DFT results

iron monostannide (space group No. 12), AFM, alternating (010) planes / DFT-PBEsol / computed bandgap energy: 0.0 eV; vs lab value: FeSn (P6/mmm): band gap = 0 eV (metallic, no gap)
Nb<sub>6</sub>SiW (space group No. 200) / DFT (r2SCAN) / compression modulus: 197 GPa
C<sub>7</sub>Ge<sub>8</sub>Si (space group No. 156), +1.6% (0001) biaxial strain, out-of-plane dimension fixed / DFT (r2SCAN) / DOS within ~0.4 eV of E<sub>F</sub>: 0.223 states/eV per atom
C<sub>2</sub>Cl<sub>6</sub>Zn (space group No. 14), pressure: 2 GPa / HLE17 / computed E<sub>g</sub> (direct): 4.069 eV
Ge<sub>3</sub>Sc (space group No. 63) / MACE-MPA-0 (machine-learned potential) / Voigt–Reuss–Hill shear modulus: 53.01 GPa / VRH-averaged elastic modulus E: 128.4 GPa / Hill-averaged Poisson ratio: 0.211 / speed of sound (longitudinal, polycrystalline): 4.996 km s⁻¹ / transverse wave speed c<sub>T</sub> in a polycrystalline solid: 3.022 km s⁻¹ / Debye temperature from elastic constants: 374.0 K
spinel nickel germanate / DFT-PBEsol / maximum atom-resolved spin moment: 1.538 μB; vs lab value: ordered moment = 2.2 μB (cubic, for Ni, 4.2 K)
CaCuO2 (space group Pmmn) / PBEsol+U / maximum atom-resolved spin moment: 0.664 μB; vs lab value: CaCuO2 (P4/mmm): ordered moment = 0.51 μB (for Cu)
NiPtRu<sub>4</sub> (space group No. 8), Cm chemical order, 38% hetero-pairs / DFT-PBEsol / cell volume per atom: 13 Å³ per atom